## zinc oxide ZnO, (10-10)-oriented surface, 8.5 Å thick film
DFT-PBE results
CBM depth below vacuum: 4.8 eV
measured: electron affinity 4.6 eV ((10-10) face)

## magnesium zinc oxide MgZn2O3 (P3m1, no. 156), (11-20)-oriented surface, 9.7 Å thick film
HSE06@PBE results
CBM depth below vacuum: 3.8 eV

## Hg3S2Se (I-4m2, no. 119), (100)-oriented surface, 6.3 Å thick film
DFT-PBE results
CBM depth below vacuum: 4.5 eV

## magnesium zinc oxide MgZnO2 (R3m, no. 160), (11-20)-oriented surface, 9.8 Å thick film
DFT-r2SCAN results
CBM depth below vacuum: 3.5 eV

## mercury zinc selenide Hg4ZnSe5 (R3m, no. 160), (11-20)-oriented surface, 4.3 Å thick film
DFT-PBEsol results
CBM depth below vacuum: 4.1 eV

## cadmium tin telluride CdSnTe3 (R3m, no. 160), (11-20)-oriented surface, 8.7 Å thick film
DFT-PBE results
CBM depth below vacuum: 4.0 eV

## chalcopyrite AgGaS2 (I-42d), (110) surface, 4.0 Å film
DFT-PBEsol results
CBM depth below vacuum: 3.8 eV

## tungsten molybdenum oxide WMoO6 (Pm, no. 6), freestanding sheet, layer count 2
DFT-r2SCAN results
remark: doubtful
CBM depth below vacuum: 7.0 eV

## low cristobalite (O2Si), (100)-oriented surface, 10.2 Å thick film
LAK results
CBM depth below vacuum: 4.8 eV
measured: O2Si (phase not stated): electron affinity 0.9 eV

## AlSb (F-43m), (110) surface, 8.8 Å film
HSE06@PBE results
CBM depth below vacuum: 3.8 eV
measured: electron affinity 3.65 eV (single crystal, (110) face, photoelectric threshold minus gap)

## AsCl3I3Sb, freestanding sheet
PBE0@PBE results
remark: doubtful
CBM depth below vacuum: 3.3 eV

## GaAl2As3 (Imm2), (010) surface, 12.2 Å film
DFT-PBE results
CBM depth below vacuum: 4.1 eV

## Pb2Bi2Te5 (Cm), (010) surface, 6.3 Å film
HSE06@PBE results
CBM depth below vacuum: 3.5 eV

## Mo2S3Se (Cm, no. 8), freestanding sheet, layer count 2
DFT-HSE06 results
remark: doubtful
CBM depth below vacuum: 4.0 eV

## CrSiTe3, Ag incorporated on the Cr sublattice in a sheet, sublattice concentration 1/6
HSEsol results
CBM depth below vacuum: 5.0 eV

## B3 BeTe, (110)-oriented surface, 17.8 Å thick film
HSE06@PBE results
CBM depth below vacuum: 3.3 eV